DFT results

compound & symmetry & system & theory & remark & result & experiment \\
\hline
MgZrRhIn & F4̄3m & Hf replacing Zr, site fraction 1/16 & hybrid DFT (HSE06) & - & calculated widest gap in the density of states around EF 0.757 eV; calculated electronic gap between occupied and empty levels 0.757 eV & - \\
SiSSe & C2/m & - & HISS & - & calculated widest gap in the density of states around EF 3.800 eV; calculated electronic gap between occupied and empty levels 3.800 eV & - \\
Mg₂GaBiO₆ & R3 & - & vdW-DF2 & - & calculated widest gap in the density of states around EF 2.780 eV; calculated electronic gap between occupied and empty levels 1.346 eV & - \\
Mg3Zn4O7 & Imm2 & Cl substituting for O (site 4 of 4), 1 in 14 & hybrid DFT (HSE06) & - & calculated widest gap in the density of states around EF 2.963 eV; calculated electronic gap between occupied and empty levels 0.000 eV & - \\
Mg₃BN₃ (magnesium boronitride) & P4/mmm & Cu replacing B, site fraction 1/8 & SCAN0 & doubtful: a hybrid seldom loses a moment, so this one has probably kept a false state from its start & calculated widest gap in the density of states around EF 2.535 eV; calculated electronic gap between occupied and empty levels 0.000 eV; total spin moment per cell 0.000 μB; largest on-site spin moment 0.000 μB & - \\
Li₂HfCl₆ (lithium hexachlorohafnate) & - & S replacing Cl in a sheet, site fraction 1/24 & DFT (PBEsol) & - & calculated widest gap in the density of states around EF 2.696 eV; calculated electronic gap between occupied and empty levels 0.235 eV & - \\
MoO₃ (molybdic anhydride) & Pnna & - & optB88-vdW & - & calculated widest gap in the density of states around EF 1.902 eV; calculated electronic gap between occupied and empty levels 1.902 eV & MoO3 (Pnma): band gap = 2.9 eV \\
SrCuF₄ & I4/mcm & neutral vacant Sr site, periodic cell with 24 atoms & AM05 & - & calculated widest gap in the density of states around EF 4.480 eV; calculated electronic gap between occupied and empty levels 0.000 eV & - \\
CaMn₂SnO₆ & R3 & Co replacing Mn (site 2 of 2), site fraction 1/8 & DFT (r2SCAN) & - & calculated widest gap in the density of states around EF 0.483 eV; calculated electronic gap between occupied and empty levels 0.483 eV & - \\
Y2SSeH2 & P-3m1 & neutral S vacancy, 24-atom cell & DFT (r2SCAN) & - & calculated widest gap in the density of states around EF 1.056 eV; calculated electronic gap between occupied and empty levels 1.000 eV & - \\
lanthanum zirconium oxide pyrochlore & - & - & hybrid DFT (HSE06) & - & calculated widest gap in the density of states around EF 5.661 eV; calculated electronic gap between occupied and empty levels 5.661 eV & - \\
TiS₃ (titanium trisulphide) & P2₁/m & Ni replacing S (site 2 of 3), 4.17% Ni doping & r2SCAN+rVV10 & - & calculated widest gap in the density of states around EF 0.289 eV; calculated electronic gap between occupied and empty levels 0.289 eV & undoped TiS3 (P21/m): band gap = 0.9 eV (77 K, photocurrent spectroscopy) \\
calcite CaCO3 & R-3c & B substituting for C, 1 in 8 & r2SCAN+D3(BJ)-ATM & - & calculated widest gap in the density of states around EF 5.489 eV; calculated electronic gap between occupied and empty levels 0.266 eV & - \\
Ga₃Al₄P₆As & R3m & - & HSEsol & - & calculated widest gap in the density of states around EF 1.713 eV; calculated electronic gap between occupied and empty levels 1.713 eV & - \\
PdSiS3 & C2/m & - & HSE12s & - & calculated widest gap in the density of states around EF 2.527 eV; calculated electronic gap between occupied and empty levels 2.527 eV & - \\
Ba₂TlNbO₆ & C2/m & - & HSE12s & - & calculated widest gap in the density of states around EF 3.807 eV; calculated electronic gap between occupied and empty levels 3.807 eV & - \\